Calculations on rock-salt NaF [Fm-3m] with rev-vdW-DF2 yield a volume of 12.7 Å³/atom. In the lab, NaF (Fm-3m) shows a volume of 12.49 Å³/atom (341 K, diffraction).
Calculations on ScBAs2 [Cm] (+3% (001) biaxial strain) with PBE yield a volume of 18.3 Å³/atom.
With SevenNet-l3i5 (machine-learned potential), we obtain for chalcopyrite SnCdAs2 a volume of 29.5 Å³/atom.
Calculations on MoNbSnSe6 [P3m1] (pressure: 2 GPa) with rev-vdW-DF2 yield a volume of 21.6 Å³/atom.
Calculations on HfAl2CaO6 [Imm2] (pressure: 4 GPa) with PBE yield a volume of 10.0 Å³/atom.
Calculations on MoC [P6_3/mmc] with r2SCAN yield a volume of 10.5 Å³/atom.
Calculations on cubic Li3Bi [Fm-3m] (-1.5% uniaxial strain along [111]) with PBEsol yield a volume of 18.1 Å³/atom.
With r2SCAN, we obtain for Al2PAs [R3m] (-3.6% (11-20) biaxial strain) a volume of 20.7 Å³/atom.
Calculations on SnSi3Ge4 [P-43m] with GFN1-xTB (tight binding) yield a volume of 24.1 Å³/atom.
With PBEsol, we obtain for rutile-type SiO2 a volume of 7.9 Å³/atom. As measured, it has a volume of 7.75 Å³/atom (diffraction).
Calculations on NaK2Cl3 [P-3m1] (+1.2% (0001) biaxial strain) with SevenNet-l3i5 (machine-learned potential) yield a volume of 29.5 Å³/atom.
Calculations on CuAg2Co5 [P3m1] with PET-OMat-S (machine-learned potential) yield a volume of 12.8 Å³/atom.
Calculations on MoW2Si6 [C2/m] (+0.5% (001) biaxial strain) with MACE-MPA-0 (machine-learned potential) yield a volume of 13.6 Å³/atom.
With PBEsol, we obtain for PbSrZr2O6 [P4/mmm] a volume of 14.2 Å³/atom.
With rev-vdW-DF2, we obtain for Si2SbAsTe5 [P3m1] (40% unlike-species pairs, P3m1 ordering) a volume of 27.8 Å³/atom.
With PBEsol, we obtain for In2NSb [R3m] (uniaxial strain ε = -0.75% along [11-20]) a volume of 23.5 Å³/atom.
Calculations on Al8C4S3O [R3m] (+1% (0001) biaxial strain) with PBEsol yield a volume of 15.1 Å³/atom.
Calculations on InGaN2 [R-3m] (at 8 GPa) with optB88-vdW yield a volume of 11.2 Å³/atom.
Calculations on ZrHf2SiO8 [P-4m2] (pressure: 1.5 GPa) with AM05+U yield a volume of 10.4 Å³/atom.
With PBEsol, we obtain for pyrite PdSe2 a volume of 19.4 Å³/atom. Experimentally, PdSe2 (Pbca) has a volume of 21.20 Å³/atom (diffraction).
With SevenNet-0 (machine-learned potential), we obtain for HfZrN2 [Pmmn] a volume of 12.0 Å³/atom.
With SevenNet-l3i5 (machine-learned potential), we obtain for NbTaLi2O6 [C2] a volume of 12.7 Å³/atom.
With PBEsol, we obtain for ZnCd4Mg2Se7 [R3m] (uniaxial strain ε = +2% along [0001]) a volume of 27.0 Å³/atom.
Calculations on GdLaO3 [P3m1] with MACE-MPA-0 (machine-learned potential) yield a volume of 15.5 Å³/atom.
With PBE, we obtain for La2NCl3 [Ibam] (-0.5% (001) biaxial strain) a volume of 25.1 Å³/atom.
With MACE-MPA-0 (machine-learned potential), we obtain for ZrHfSrBaO6 [F-43m] a volume of 14.8 Å³/atom.
Calculations on La2NiZnS6 [R-3] (at 1 GPa) with BLYP yield a volume of 21.5 Å³/atom.
Calculations on Gd2Fe15Al2 [R-3m] with PBE+U yield a volume of 13.5 Å³/atom.
Calculations on Sn2Zr2S7Se [P3m1] (pressure: 0.5 GPa) with r2SCAN+D3(BJ) yield a volume of 22.9 Å³/atom.
Calculations on zinc-blende GaAs [F-43m] with GFN1-xTB (tight binding) yield a volume of 24.1 Å³/atom. Experiment gives it a volume of 22.59 Å³/atom (diffraction).
With MACE-MPA-0 (machine-learned potential), we obtain for SnZrPb2Se6 [Cm] a volume of 34.8 Å³/atom.
Calculations on NiFeN [P4/mmm] (+0.5% (001) biaxial strain) with PBEsol yield a volume of 9.4 Å³/atom.